Calculated properties

[SevenNet-l3i5 (machine-learned potential)] Au9CuZn2 (No. 65): V/N = 16.9 A^3/atom
[SevenNet-0 (machine-learned potential)] Pt3In (I4/mmm), +2.4% uniaxial strain along [110]: V/N = 16.9 A^3/atom [experiment: unstrained Pt3In (Pm-3m): volume 15.86 Å³/atom (diffraction)]
[GGA-PBEsol] Ag5AlCo (No. 107): V/N = 15.5 A^3/atom
[MACE-MPA-0 (machine-learned potential)] In2OSr6 (No. 225), under uniaxial strain of +0.5% in the [111] direction: V/N = 34.1 A^3/atom
[PET-MAD-S 1.6 (machine-learned potential)] Al3As4BiIn2 (No. 119): V/N = 26.8 A^3/atom
[optB88-vdW] AgAu2Sb (No. 123): V/N = 22.6 A^3/atom
[GGA-PBEsol] LiMgPt3Si (R3m): V/N = 15.5 A^3/atom
[PET-OMat-S (machine-learned potential)] BiSbTl2 (No. 115): V/N = 41.1 A^3/atom
[GGA-PBEsol] Ge2MoPdSi2 (No. 166): V/N = 16.6 A^3/atom
[MACE-MPA-0 (machine-learned potential)] BIn3P4 (No. 38): V/N = 22.5 A^3/atom
[rVV10] C24H16 (P21), at 8 GPa: V/N = 7.2 A^3/atom [experiment: C24H16 (P21) at ambient pressure: volume 9.31 Å³/atom (293 K, diffraction)]
[LDA] I (I4/mmm): V/N = 35.5 A^3/atom [experiment: I (Cmce): volume 41.15 Å³/atom (100 K, diffraction)]
[LDA] Cr3Ni (Pm-3n), +1% biaxial strain in the (001) plane: V/N = 10.8 A^3/atom
[GGA-PBEsol] Hf5Mo2 (No. 139): V/N = 19.6 A^3/atom
[GGA-PBEsol] HfZrO4 (P-4m2), +2.4% biaxial strain in the (001) plane: V/N = 11.4 A^3/atom
[GGA-PBEsol] Cd4Hg2SeTe5 (Cm), at 3 GPa: V/N = 31.4 A^3/atom
[LDA] AlAsCdTe (No. 160): V/N = 27.2 A^3/atom
[BEEF-vdW] CCl3F3Si (C2/m), at 2 GPa: V/N = 19.4 A^3/atom [experiment: CCl3F3Si (C2/m) at ambient pressure: volume 21.24 Å³/atom (diffraction)]
[MACE-MPA-0 (machine-learned potential)] VRe2 (Fd-3m): V/N = 15.9 A^3/atom
[HSE] Ba2Cl6Sr (No. 189): V/N = 28.0 A^3/atom
[r²SCAN] FeRh8 (No. 139), under 4 GPa: V/N = 13.4 A^3/atom
[PET-OMat-S (machine-learned potential)] Pb3CdSeTe3 (Cm): V/N = 32.9 A^3/atom
[SCAN] PbAg2GeO4 (I222), at 8 GPa: V/N = 13.7 A^3/atom
[SevenNet-l3i5 (machine-learned potential)] CdFe2O4 (No. 74): V/N = 12.3 A^3/atom